Calculated properties

orthorhombic SrHfO3 in Pnma, no. 62, +2.4% biaxial strain in the (001) plane by DFT-PBEsol → longest distance from O to its first shell of neighbours 2.115 Å, strain normal to the (001) plane -1.889 %
A-type La2O3 by DFT-PBE → calculated band gap 3.8 eV [experiment: band gap = 5.4 eV]
Cu2PbO2 in C2/c, +3.38% shear strain between [001] and [010] by DFT-PBEsol → calculated band gap 0.5 eV [experiment: unstrained Cu2PbO2 (C2/c): band gap = 1.7 eV (powder, optical measurement)]
Co3Ni4Cu in P4mm, no. 99, +2% uniaxial strain along [100] by DFT-PBE → volume 11 Å³ per atom
Nb2MoRu9 in P4/mmm, no. 123, at 6 GPa by DFT-r2SCAN → change in volume -1.914 %
FeCoPdIr in Pmmm by SevenNet-0 (machine-learned potential) → energy of formation 0.0 eV per atom
NaH2N in I-4, at 2 GPa by HSE06@PBE → calculated smallest direct gap 3.704 eV
GaAl in Cm, no. 8 by DFT-PBEsol → shortest distance from Ga to its first shell of neighbours 2.829 Å, longest distance from Ga to its first shell of neighbours 3.012 Å
LaLuTa2O8 in P2, no. 3, on the lattice of YLuTa2O8 by DFT-PBEsol → mean electron mass 1.70 electron masses
wurtzite SiC, +1.5% biaxial strain in the (0001) plane by DFT-PBE → volume 11 Å³ per atom [experiment: unstrained SiC (P63mc): volume = 10.34 Å³/atom (diffraction)]
chalcopyrite AgGaS2 in I-42d by DFT-r2SCAN → shear modulus (Hill average) 20.32 GPa, Young's modulus (Hill average) 55.51 GPa, elastic constant C11 91.37 GPa, elastic constant C12 60.02 GPa, elastic constant C13 60.32 GPa [experiment: shear modulus = 19 GPa, Young's modulus = 52 GPa, C11 = 87.9 GPa (tetragonal, single crystal, 298 K), C12 = 58.4 GPa (chalcopyrite, Brillouin scattering), C13 = 59.6 GPa (average of published measurements)]
GeSi2O6 in C222, no. 21, +1.6% biaxial strain in the (010) plane, other dimensions held by PBEsol+D3(BJ) → mean electron mass 0.56 electron masses
NaLi2 in Fd-3m, no. 227, at 2.5 GPa by DFT-r2SCAN → density of states within about 0.2 eV of the Fermi level 0.421 states/eV per atom
B3PSb2 in P3m1, no. 156, +1% biaxial strain in the (0001) plane by DFT-PBEsol → calculated band gap 0.4 eV
K2MgZnH6 in Fm-3m, no. 225 by PET-OMat-S (machine-learned potential) → shear modulus (Hill average) 30.28 GPa, Young's modulus (Hill average) 72.01 GPa, elastic constant C11 63.50 GPa, elastic constant C12 26.16 GPa, elastic constant C44 41.87 GPa
NbAl in Cmme, no. 67, on the lattice of WAl by DFT (LDA) → density of states within about 0.2 eV of the Fermi level 0.413 states/eV per atom, mean Fermi velocity 5.778 10⁵ m/s
SnPF in P-6m2, no. 187 by PET-MAD-S 1.6 (machine-learned potential) → volume 17 Å³ per atom
zincblende AlSb, at 3 GPa by GW (G0W0 from PBE) → calculated band gap 1.6 eV [experiment: AlSb (zincblende, F-43m) at ambient pressure: band gap = 1.58 eV (300 K)]
SnSTe in P3m1, no. 156, at 6 GPa by vdW-DF-cx → density of states within about 0.4 eV of the Fermi level 0.402 states/eV per atom
2H-SnS2 in P-3m1, no. 164 by PBE0 → calculated band gap 2.6 eV [experiment: band gap = 2.2 eV (2H, indirect)]
GaBP2 in R3m, no. 160 by DFT-PBE → lowest optical phonon at the zone centre (negative if imaginary) 127.7 cm⁻¹
MgZnO2 in Cmmm, no. 65, +1.6% biaxial strain in the (001) plane by DFT-PBE → energy relative to the unstrained cell 2.838 meV/atom, mean in-plane stress, positive in tension 2.263 GPa
In2PSb in R3m, no. 160 by PET-MAD-S 1.6 (machine-learned potential) → volume 30 Å³ per atom
Mn7CrP2As4 in Cm, no. 8 by DFT-PBE → volume 14 Å³ per atom
In3Au in Fm-3m, no. 225 by DFT (LDA) → density of states within about 0.2 eV of the Fermi level 0.387 states/eV per atom
MgAgPO4 in Cmcm, no. 63 by MACE-MPA-0+D3(BJ) (machine-learned potential) → bulk modulus 113 GPa
SnSiO4 in C2, +3% biaxial strain in the (100) plane by DFT-PBE → longest distance from O to its first shell of neighbours 1.981 Å, strain normal to the (100) plane -1.310 %
Sc2MgCdGa2O8 in Pm by HSE03 → calculated band gap 3.8 eV
IrCo in P63/mmc, no. 194, +3.6% biaxial strain in the (0001) plane, other dimensions held by DFT-PBE (remark: not the ground state) → net moment 1.0 μB per atom
TbCuIn in P-62m, no. 189, -1.5% biaxial strain in the (0001) plane by DFT-PBEsol → strain normal to the (0001) plane 1.946 %
cubic Laves phase HfNi2 by optB88-vdW → density of states at the Fermi level 0.635 states/eV per atom
2H-AlP by DFT (LDA) (remark: without LO-TO splitting) → top optical phonon 438 cm⁻¹